Computed values

W2MoS6 (Cm) | HSE06@PBE | theoretical band gap: 1.35 eV
Pb2SSe (P4/nmm), (100) surface, 6.4 Å film | DFT (PBEsol) | electron affinity: 3.99 eV
GeNiRuSi (P21, no. 4) | SevenNet-0 (machine-learned potential) | volume: 13.0 Å³ per atom
iron phosphorus trisulfide (C2/m, no. 12) | DFT (PBE) | theoretical band gap: 0.00 eV
hafnium titanate (C2/m, no. 12), neutral V_{O} center (site 1 of 4), 36-atom supercell, referenced to the pure elements | DFT (PBE) | formation energy: 6.06 eV
wurtzite AlSb (P63mc) | MACE-MPA-0 (machine-learned potential) | volume: 29.9 Å³ per atom; vs experiment: AlSb (F-43m): volume = 28.86 Å³/atom (diffraction)
hafnium nitride bromide, neutral V_{Br} center in a sheet, 24-atom supercell, referenced to the pure elements | SevenNet-l3i5 (machine-learned potential) | formation energy: 2.70 eV
TiSiN2O (Cc), (010) surface, 5.8 Å film | HSE06 hybrid DFT | electron affinity: 2.93 eV
S2TiZr (P4mm, no. 99) | DFT (PBEsol) | bulk modulus: 123 GPa
PdAu (R-3m), (11-20) surface, 5.6 Å film | r2SCAN meta-GGA (remark: doubtful) | density of states within about 0.2 eV of the Fermi level: 0.932 states/eV per atom
In6P4SbAs (C222) | r2SCAN meta-GGA | longitudinal speed of sound in a polycrystal: 4.495 km/s | transverse speed of sound in a polycrystal: 2.462 km/s | elastic Debye temperature: 270.3 K
potassium hexafluoroplatinate(IV) (P-3m1, no. 164), (10-10)-oriented surface, 15.3 Å thin film | DFT (PBE) | ionization energy: 5.82 eV